First-principles data

- pyrargyrite (silver thioantimonite) (R3c), at 1 GPa: PW91 directionally averaged hole effective mass (harmonic mean) 0.499 mₑ
- bismuth tellurochloride (P63mc), +0.75% [0001] uniaxial strain: GW (G0W0 from PBE) calculated lowest direct bandgap 1.902 eV [experimental value: unstrained BiTeCl (polar hexagonal layered, P63mc): band gap 0.7 eV (optical spectroscopy)]
- α-quartz beryllium fluoride (P3121): PBEsol unit-cell edge length a 4.745 Å, cell length c 5.197 Å, crystallographic density Dx 2.311 g cm⁻³, mean nearest-neighbour distance 1.552 Å, shortest Be–neighbor distance in the first coordination shell 1.552 Å, longest Be–neighbour distance in the first coordination sphere 1.556 Å [experimental value: a = 4.739, c = 5.188 Å (single crystal, 100 K, single-crystal X-ray diffraction); BeF2 (amorphous, vitreous): density 2 g/cm³]
- wurtzite gallium antimonide, +1% biaxial strain parallel to (10-10): r²SCAN volume per atom 29.1 Å3/atom
- B4N3P (P3m1): PBEsol (remark: without LO-TO splitting) highest Γ-point phonon frequency 1120 cm-1
- V3KGe2O9 (P63/mmc): PBE+U maximum local spin moment 1.890 μB
- ordered In0.5Al0.5N (P3m1), -1.5% [0001] uniaxial strain: PBEsol volume per atom 12.8 Å3/atom
- CoSc3C4 (Immm), -3% [100] uniaxial strain: PET-OMat-S (machine-learned potential) ΔE vs. the undeformed cell 7.319 meV/atom, uniaxial stress (tension positive) -7.192 GPa
- Sc2AsPO8 (I-4m2): HSE06 calculated energy gap 5.78 eV
- HfCaH6 (R-3m): revPBE (remark: doubtful: it includes the strain energy of another functional's geometry) ΔEf -0.18 eV atom⁻¹
- ordered Ge0.5Sn0.5O (Pma2): rev-vdW-DF2 unit-cell edge length a 4.464 Å, b lattice parameter 5.303 Å, cell length c 5.645 Å, crystallographic density Dx 5.550 g cm⁻³, mean nearest-neighbour distance 1.994 Å
- NiPtCo2 (C2/m), +2.4% biaxial strain parallel to (001): PBEsol longest Co–neighbour distance in the first coordination sphere 2.655 Å, lattice strain Δd/d0 of the (001) planes -2.388 %
- Al2IrLi (Fm-3m): MACE-MPA-0 (machine-learned potential) lowest ω_opt(Γ) (< 0 if imaginary) 193.2 cm-1
- Sn6Ni2Co (I4/mmm), -2.4% biaxial strain parallel to (001): LDA DOS within ~0.2 eV of EF 0.364 states/eV per atom, ΔE vs. the undeformed cell 14.02 meV/atom, average in-plane stress (tensile positive) -5.114 GPa
- tin dioxide (I4/m): PBEsol crystallographic density Dx 6.074 g cm⁻³, mean nearest-neighbour distance 1.980 Å, unit-cell edge length a 9.132 Å, cell length c 3.952 Å, mean bond length between the Sn site and its 4 nearest neighbours 2.022 Å [experimental value: SnO2 (cassiterite, P42/mnm): density 7 g/cm³ (synthetic)]
- Zr2YNaO6 (P4/mmm), at 4 GPa: HSE06@PBE calculated lowest direct bandgap 4.802 eV
- wurtzite silicon carbide: PET-OMat-S (machine-learned potential) ΔE relative to P3m1 5.93 meV/atom
- VPdGeSi (Pm), keeping the PdNiGeSi lattice: PBEsol mean nearest-neighbour distance 2.416 Å, mean bond length between the V site and its 10 nearest neighbours 2.593 Å
- TiNb2N3 (C2/m), -1.2% biaxial strain in the (001) plane: PET-OMat-S (machine-learned potential) ΔE vs. the undeformed cell 3.398 meV/atom, average in-plane stress (tensile positive) -4.223 GPa
- NiFe2Mn (P4/mmm), +1% [001] uniaxial strain: MEAM (force field) ΔE vs. the undeformed cell 0.300 meV/atom, uniaxial stress (tension positive) 0.830 GPa
- Ca3CTe (Pm-3m): PBEsol lowest ω_opt(Γ) (< 0 if imaginary) 74.21 cm-1
- Bi3SbTe6 (R3m), under biaxial strain of +2% in the (0001) plane, other dimensions fixed: PBE+D3(BJ) mean nearest-neighbour distance 3.110 Å, shortest Te–neighbor distance in the first coordination shell 3.045 Å, longest Te–neighbour distance in the first coordination sphere 3.270 Å
- La2SSe2 (P-6m2): PBE ΔEf -1.81 eV atom⁻¹
- Ni2IrSi6 (I4/mmm): SevenNet-l3i5 (machine-learned potential) elastic constant C44 31.10 GPa, isotropic Poisson ratio (VRH) 0.429, isotropic aggregate VP 5.643 km/s, polycrystalline shear wave velocity 1.983 km/s, Debye temperature from elastic constants 277.6 K
- CsCl-type InRh: RPBE volume per atom 17.5 Å3/atom [experimental value: volume 16.32 Å³/atom (diffraction)]
- ScBN2 (P-6m2): LDA ΔEf -0.42 eV atom⁻¹
- Li2AuBi (F-43m), at 7.5 GPa: PBEsol volume per atom 16.9 Å3/atom [experimental value: Li2AuBi (F-43m) at ambient pressure: volume 18.38 Å³/atom (diffraction)]
- ScZnAlO4 (R3m), -3% biaxial strain in the (0001) plane: PBEsol calculated lowest direct bandgap 3.145 eV
- Laves phase Bi2K: PBEsol+D3(BJ) (remark: doubtful: the k-mesh, or the interpolation on it, may be too coarse) DOS within ~0.2 eV of EF 0.613 states/eV per atom
- KLaSnNbO6 (F-43m), at 2.5 GPa: r²SCAN DOS within ~0.2 eV of EF 0.647 states/eV per atom
- lanthanum(III) selenide (R-3m): LDA ΔEf -1.85 eV atom⁻¹ [experimental value: La2Se3 (I-43d): formation enthalpy -1.93 eV/atom (298 K)]
- ordered Ta0.4Nb0.6N (Cm), under biaxial strain of +2% in the (001) plane, other dimensions fixed: PBE (remark: doubtful) DOS within ~0.2 eV of EF 0.067 states/eV per atom